{"formula": "Ga4Se3S", "sg": "P6_3mc, No. 186", "case": "under biaxial strain of +1.2% in the (0001) plane", "xc": "r²SCAN+D3(BJ)", "remark": "without LO-TO splitting", "highest optical phonon frequency at Γ [1/cm]": 326, "measured": "unstrained Ga4Se3S (alloy, P-6m2): highest zone-centre phonon 324.9 cm⁻¹ (300 K, Raman scattering)"}